Compound, Symmetry, System, Functional, Remark, Computed energy band gap [eV], experiment
Ti3V2C3N2, I4/mmm, -, HSE06, -, 0.00, -
Li5PO, P4/mmm, -, HSE12, -, 1.50, -
Sn2Cd3SeTe4, Cm, -, HSE06, -, 1.21, -
NbTe, P63/mmc, +2% biaxial strain in the (11-20) plane, PBEsol, -, 0.00, -
KHgH3, Pm-3m, -, HSE06, -, 0.00, -
BaPdPt2O6, Cmmm, in the unit cell of SrPdPt2O6, PBEsol, -, 0.00, -
Sc3SiS2, Immm, biaxially strained by -1% in the (001) plane, LDA, -, 0.00, -
Ga2F3, C2/m, -, DSH, -, 3.64, -
D022 NbAl3, -, -, HSE06, -, 0.00, "NbAl3 (tI8 (Al3Ti type), I4/mmm): band gap = 0 eV (a metal, no gap)"
CsBaBi, P4/nmm, at p = 3 GPa, HSE06, -, 1.42, -
CdBr3, C2, -, r²SCAN, doubtful: it relaxed to a cell whose proportions differ from the given one's by over 8%, 2.48, -
SiSe2, P2_1/c, -, LDA, -, 2.05, SiSe2 (phase not stated): band gap = 2.4 eV
Nb3In, P4/mmm, -, HSE06, -, 0.00, "Nb3In (Pm-3n): band gap = 0 eV (a metal, no gap)"
Ta7NbAu4, I4mm, -, HISS, -, 0.00, -
Al4S4TeSe, Cm, -, HSE06+D3, -, 1.66, -
WMo5Al2, P-4m2, -, HSEsol, -, 0.00, -
WMo2O8, P-3m1, -, HSE06, -, 0.00, -
GaAl4N5, I4/m, "ε_[100] = -1.5%, uniaxial", HSE06, -, 4.82, -
As2SSe2, C2/m, at p = 0.5 GPa, rMS-RPBEl, -, 0.72, "As2SSe2 (amorphous) at ambient pressure: optical gap = 1.62 eV (298 K, glass; edge at 15% transmission, 0.178 cm thick (absorption about 8 cm-1), optical transmission)"
KOsF6, R-3, -, r2SCAN+SOC, -, 1.76, -
Mg3HgAu2, P4/mmm, in the unit cell of Mg3IrAu2, HSE06, -, 0.00, -
Ta2W3C2N3, P3m1, -, LDA, -, 0.00, -
Al4Se4TeS, Pmm2, biaxially strained by +3% in the (100) plane, GW (G₀W₀@r2SCAN), -, 3.78, -
Ba2MnS3, Pnma, -, HISS, not the ground state, 2.69, -
Rb4MoS4, P-43m, applied [110]–[001] shear of +1.2%, HSE06@PBE, -, 1.44, -
gamma-Li3PO4, -, biaxially strained by +3% in the (010) plane, r²SCAN, -, 6.41, "unstrained Li3PO4 (Pnma): optical gap = 8.37 eV (single crystal, 78 K, optical absorption edge at K = 100 cm-1)"
Pd3S, Cmcm, "+3% uniaxial strain along [100], other dimensions held", HSE06, -, 0.00, -
Cu2PtNiAl4, Pmmm, -, HSE06, -, 0.00, -
HfV3Cd2C2, P3m1, -, LAK, -, 0.00, -
SrBi2SnO6, R3, -1.6% biaxial strain in the (10-10) plane, HSE06, "doubtful: the cells may differ in a second way, such as a distortion that only some of them made, so their differences needn't come from the stated change", 4.30, -
alpha-MnSO4, -, applied [010]–[100] shear of +3%, PBEsol, -, 1.22, -
Cd3ZnS3Te, P3m1, -, PBEsol, -, 0.00, -